DFT results

1. Zn₂GeSiN₄ in Pc: DFT-PBE (remark: doubtful) formation energy from the elements -0.48 eV per atom
2. AuVO2 in R-3m, spins ferromagnetic: DFT-r2SCAN (remark: doubtful: it includes the strain energy of another functional's geometry) formation energy from the elements -1.73 eV per atom
3. PtAgCu₂ in P2/m: DFT-PBE (remark: doubtful: it includes the strain energy of another functional's geometry) formation energy from the elements 0.01 eV per atom
4. Ge₄Te₃Se in R3m: PET-OMat-S (machine-learned potential) formation energy from the elements -0.13 eV per atom
5. aluminum phosphate (AlPO₄) in I-42m: DFT-r2SCAN (remark: doubtful: it includes the strain energy of another functional's geometry) formation energy from the elements -2.56 eV per atom [experimental value: AlPO4 (phase not stated): formation enthalpy -1733.8 kJ/mol (single crystal, 298 K)]
6. AuCuNiSn in F-43m: DFT (LDA) (remark: doubtful: it includes the strain energy of another functional's geometry) formation energy from the elements 0.08 eV per atom
7. NiAs-type BaO in P63/mmc: MACE-MPA-0 (machine-learned potential) formation energy from the elements -2.58 eV per atom [experimental value: BaO (Fm-3m): formation enthalpy -548 kJ/mol (quoted experimental value)]
8. cubic K₃ScF₆: DFT (LDA) (remark: doubtful: it includes the strain energy of another functional's geometry) formation energy from the elements -3.46 eV per atom
9. NiAs-type MgSe in P63/mmc: PET-OMAD-S+D3(BJ) (machine-learned potential) formation energy from the elements -1.29 eV per atom [experimental value: MgSe (NaCl type (B1), Fm-3m): formation enthalpy -272 kJ/mol (298 K)]
10. Sc₂AsPO₈ in I-4m2: optB88-vdW (remark: doubtful: it includes the strain energy of another functional's geometry) formation energy from the elements -2.71 eV per atom
11. SbNbH₈ in Cmmm: PET-MAD-S 1.6 (machine-learned potential) (remark: doubtful: it includes the strain energy of another functional's geometry) formation energy from the elements 0.40 eV per atom
12. KGe2Br5 in I4/mcm: DFT-PBE formation energy from the elements -0.96 eV per atom
13. CaPd₂P₂ in I4/mmm: DFT-PBEsol formation energy from the elements -0.93 eV per atom
14. InB₂N₃ in Fmm2: SevenNet-0 (machine-learned potential) (remark: doubtful: it includes the strain energy of another functional's geometry) formation energy from the elements -0.58 eV per atom
15. Hf₂WSiO₈ in I-4m2: DFT-PBEsol formation energy from the elements -2.78 eV per atom
16. Mg3CoF8 in Cmmm: DFT-PBEsol formation energy from the elements -3.08 eV per atom